crystal & space group & case & functional & remark & result & measured \\
\hline
Re2CoSi & F-43m & - & DFT-PBE & - & atomic volume 13.4 Å3/atom & - \\
CH & P-3m1 & +3% shear strain between [11-20] and [1-100] & GW (G0W0@PBE) & - & calculated band gap 5.59 eV & - \\
Sn$_2$GeTe$_3$ & P-3m1 & +2% (0001) biaxial strain & MS2 & doubtful & E$_{strain}$ 2.996 meV per atom & - \\
PbTeO3 & P21/m & +2% uniaxial strain along [010] & DFT-PBEsol & doubtful & average electron effective mass 0.94 mₑ & - \\
MnBi$_2$Se$_4$ & - & sheet & LDA+U & - & net magnetization 0.71 Bohr magnetons per atom & - \\
cubic boron phosphide & - & +1.5% (001) biaxial strain & GFN1-xTB (tight binding) & - & atomic volume 12.2 Å3/atom & unstrained BP (F-43m): volume 11.77 Å³/atom (diffraction) \\
TaNb3Se8 & Cmmm & - & MACE-MPA-0 (machine-learned potential) & - & atomic volume 23.7 Å3/atom & - \\
LaBiAl$_2$O$_6$ & P4$_2$/mcm & at 8 GPa & DFT-PBEsol & - & atomic volume 10.3 Å3/atom & - \\
FeCo$_2$Pd & P4/mmm & - & PET-OMat-S (machine-learned potential) & - & atomic volume 12.3 Å3/atom & - \\
Ga$_3$As$_2$Sb & Cm & uniaxial [001] strain of +1.6% & DFT-PBE & - & distance from gallium to the furthest atom in its first coordination sphere 2.683 angstrom; strain averaged over the two transverse directions -0.353 % & - \\
Sc$_2$InGa$_3$N$_6$ & Pm & -1.5% (010) biaxial strain & DFT-PBEsol & - & atomic volume 10.3 Å3/atom & - \\
HgZn$_2$S$_2$Se & Imm2 & - & GLLB-SC & - & orientationally averaged effective hole mass (harmonic average) 0.289 mₑ & - \\
Ba$_3$ZrTi$_2$O$_9$ & Amm2 & +1% (001) biaxial strain & DFT (LDA) & - & calculated minimum vertical band gap 2.260 eV & - \\
Co$_3$NiSi$_4$ & R3 & uniaxial [1-100] strain of -1.5% & PW91 & - & calculated band gap 0.00 eV & - \\
antifluorite lithium selenide & - & - & DFT-PBEsol & - & atomic volume 17.5 Å3/atom & volume 18.05 Å³/atom (diffraction) \\
Ta$_3$S$_4$ & C2/m & uniaxial [100] strain of +2% & DFT-PBE & - & unit cell dimension a 13.85 angstrom; lattice parameter b 3.230 angstrom; unit cell dimension c 6.051 angstrom; volumetric mass density 9.014 g/cm³; mean NN distance 2.487 angstrom; min. Ta–1NN distance 2.461 angstrom & - \\
BaSnO$_3$ (barium stannate) & C2/m & at the lattice parameters of BaBiO$_3$ & DFT (r2SCAN) & - & calculated minimum vertical band gap 0.346 eV & unstrained BaSnO3 (cubic perovskite, Pm-3m): smallest direct gap 3.57 eV (single crystal, 300 K, STEM-EELS) \\
ordered Mg$_{0.5}$Hg$_{0.5}$Se & P3m1 & - & DFT-PBE & - & formation energy -0.71 eV/atom & - \\
breathing pyrochlore CuInCr$_4$S$_8$ & - & - & rSCAN & - & calculated band gap 0.36 eV & - \\
SnPbZrNbO$_6$ & Imm2 & uniaxial [100] strain of +3% & SevenNet-l3i5 (machine-learned potential) & - & E$_{strain}$ 4.736 meV per atom; σ$_{uniaxial}$ (tensile > 0) 3.518 GPa & - \\
SiAs$_2$O$_7$ & P6$_3$/m & - & DFT-PBEsol & - & volumetric mass density 3.702 g/cm³; mean NN distance 1.706 angstrom; unit cell dimension a 4.865 angstrom; unit cell dimension c 12.69 angstrom; average As-site bond length (4 nearest neighbors) 1.702 angstrom & - \\
In2O2ClBr & Pmm2 & - & PBE0@PBE & - & calculated band gap 3.88 eV & - \\
wurtzite indium antimonide & P6$_3$mc & - & DFT-PBEsol & doubtful & elastic stiffness coefficient c$_{44}$ 16.12 GPa; polycrystalline Poisson's ratio ν (Hill average) 0.308; calculated Vickers hardness (empirical relation) 2.841 GPa; speed of sound (longitudinal, polycrystalline) 3.457 km s⁻¹; v$_t$ (polycrystal) 1.821 km s⁻¹; Debye characteristic temperature from elastic data 186.0 K & InSb (F-43m): Poisson's ratio 0.298 (isotropic average of measured elastic constants), longitudinal speed of sound 3.59 km/s (293 K), transverse speed of sound 1.91 km/s (293 K); InSb (zincblende, F-43m): Knoop hardness 223 kgf/mm², or 2.19 GPa (300 K), Debye temperature 200 K (0 K) \\
Pd$_3$PtGe$_2$Si$_2$ & Pm & uniaxial [100] strain of +1% & DFT-PBE & - & atomic volume 16.0 Å3/atom & - \\
Fe3Au3O8 & R32 & - & DFT-PBE & - & net magnetization 0.57 Bohr magnetons per atom & - \\
ZnSnO2 & Pm & at 4 GPa & MACE-MPA-0 (machine-learned potential) & - & atomic volume 14.3 Å3/atom & - \\
ordered In$_{0.375}$Al$_{0.625}$N & Pm & - & DFT (r2SCAN) & without LO-TO splitting & highest Γ-point phonon frequency 796 1/cm & - \\
S1 Se1 Te1 Zn3 & P3m1 & - & DFT-PBE & - & formation energy -0.61 eV/atom & - \\
ordered AlP$_{0.5}$As$_{0.5}$ & P3m1 & (0001) biaxial strain, ε$_∥$ = +3.6%, ε$_⊥$ = 0 & DFT-PBE & without LO-TO splitting & highest Γ-point phonon frequency 381 1/cm & - \\
CdZnO2 & P-4m2 & - & DFT-PBEsol & - & lowest q = 0 optical phonon frequency ν$_{opt}$ (minus sign if imaginary) 93.58 1/cm & - \\
Ti$_4$MoC$_2$N$_3$ & R3m & - & PET-MAD-S 1.6 (machine-learned potential) & without LO-TO splitting & highest Γ-point phonon frequency 646 1/cm & - \\
LaAsTe3 & P21/m & - & DFT (r2SCAN) & - & calculated band gap 0.00 eV & - \\